Simulation summary

Crystal, Symmetry, Case, Functional, Remark, Result, experiment
2H-tungsten disulphide, P63/mmc, "ε_biaxial = +2.4%, strain plane (0001)", LDA (VWN), -, calculated largest Eg near the Fermi energy 0.718 eV; calculated gap between the highest occupied and lowest unoccupied levels 0.718 eV, unstrained WS2 (P63/mmc): band gap 1.3 eV (approximate)
orthorhombic ordered Ge0.5Si0.5O2, Pmmm, "Al replacing Ge (Al(Ge)) (site 2 of 2), 1/6 substitution", PBEsol+D3(BJ), -, calculated largest Eg near the Fermi energy 3.299 eV; calculated gap between the highest occupied and lowest unoccupied levels 0.000 eV, -
tetragonal ordered BaZr0.5Hf0.25Ti0.25O3, I4mm, "N replacing O (N(O)) (site 5 of 5), 8.33% N-doped", HSEsol, doubtful, calculated largest Eg near the Fermi energy 1.865 eV, -
wurtzite aluminum arsenide, -, "P replacing As (P(As)), 1/24 substitution", HSE06, -, calculated largest Eg near the Fermi energy 2.454 eV; calculated gap between the highest occupied and lowest unoccupied levels 2.454 eV, undoped AlAs (F-43m): band gap 2.2 eV (0 K)
trigonal ZrSnS3Se, P3m1, "neutral S-on-Sn antisite defect (S(Sn)), calculated in a cell of 24 atoms", B3LYP, -, calculated largest Eg near the Fermi energy 1.666 eV; calculated gap between the highest occupied and lowest unoccupied levels 1.666 eV, -
WMoSe4, P-6m2, "neutral Se vacancy (next to 3 W), 24-atom cell", PBE+D3(BJ), -, calculated largest Eg near the Fermi energy 0.539 eV; calculated gap between the highest occupied and lowest unoccupied levels 0.539 eV, "Mo0.5W0.5Se2 (monolayer, P63/mmc): optical gap 1.63 eV (monolayer, 12 K, photoluminescence)"
kotoite (Mg3B2O6), -, "neutral B vacancy (V(B)), calculated in a cell of 44 atoms", PBE, -, calculated largest Eg near the Fermi energy 3.841 eV; calculated gap between the highest occupied and lowest unoccupied levels 0.449 eV, -